Compound, Space group, Case, Functional, Remark, Result, expt.
W₂VS₄Se₂, -, two-dimensional structure, DFT-PBEsol, -, density of states within about 0.2 eV of the Fermi level 0.474 states/eV per atom; largest spin moment on one atom 0.002 μB, -
Ta4WC5, R-3m, -1.5% biaxial strain in the (0001) plane, DFT-PBE, -, lattice constant a 3.107 Å; lattice constant c 39.07 Å; density 14.76 g/cm³; mean distance to the nearest neighbour 2.211 Å; shortest distance from C to its first shell of neighbours 2.195 Å; longest distance from C to its first shell of neighbours 2.226 Å, -
orthorhombic BaPbZr₂O₆, "Pmm2, #25", +1% uniaxial strain parallel to [010], HSE06@PBE, -, theoretical band gap 4.9 eV, -
trigonal MgZn₅O₆, "P3m1, #156", -, DFT (LDA), doubtful: it includes the strain energy of another functional's geometry, energy of formation -2.0 eV/atom, -
hexagonal CrFePt₂P₂, "P-62m, #189", -, DFT-PBE, -, net moment 0.8 μB/atom, -
MnP-type PtGe, -, -, PW91, -, density of states within about 0.4 eV of the Fermi level 0.290 states/eV per atom, -
rhombohedral K₆IrCrF₁₂, "R-3m, #166", -, DFT-PBE, -, mean electron mass 2.77 m_e, -
trigonal Te, P3121, -, SevenNet-l3i5+D3(BJ) (machine-learned potential), -, lowest optical phonon at the zone centre (negative if imaginary) 57.99 cm⁻¹, -
wurtzite MgTe, -, (0001) plane strained biaxially by -0.75%, DFT-PBE, -, "hole mass (harmonic mean over directions) 0.492 m_e; energy relative to the unstrained cell 0.789 meV/atom; mean in-plane stress, positive in tension -0.469 GPa", -
orthorhombic NbW₂MoS₈, "Pmm2, #25", (010) plane strained biaxially by +3%, PBE+D3(BJ), -, theoretical band gap 0.0 eV, -
orthorhombic MnFe₂, "Fmmm, #69", "[001], [100] shear strain component = +1.5%", DFT-PBEsol, -, net moment 1.7 μB/atom, -
wurtzite BN, -, +1.2% uniaxial strain parallel to [1-100], DFT-PBE, -, lattice constant a 2.577 Å; lattice constant c 4.223 Å; density 3.416 g/cm³; mean distance to the nearest neighbour 1.571 Å; shortest distance from B to its first shell of neighbours 1.571 Å; longest distance from B to its first shell of neighbours 1.582 Å, "unstrained BN (wurtzite (B4), P63mc): a = 2.55, c = 4.215 Å (X-ray powder diffraction); unstrained BN (wurtzite, P63mc): density 3.49 g/cm³ (calculated from X-ray data)"
orthorhombic GeSiO₄, "Pmn2₁, #31", -, CHGNet 0.3.0 (machine-learned potential), -, volume 9 Å³/atom, -
tetragonal Ag₂CoAl, "P4/mmm, #123", -, DFT-PBEsol, -, mean Fermi velocity 3.108 10⁵ m/s, -
tetragonal SrCaRu₂O₆, "I-42m, #121", (001) plane strained biaxially by +1%, DFT-PBEsol, -, density of states within about 0.2 eV of the Fermi level 0.597 states/eV per atom; spin polarisation near the Fermi level -28.69 %; largest spin moment on one atom 1.216 μB, -
tetragonal SiO₂, "I4/mmm, #139", -2% uniaxial strain parallel to [100], non-SCC DFTB (tight binding), -, volume 17 Å³/atom, "unstrained SiO2 (P3221): volume 12.58 Å³/atom (298 K, diffraction)"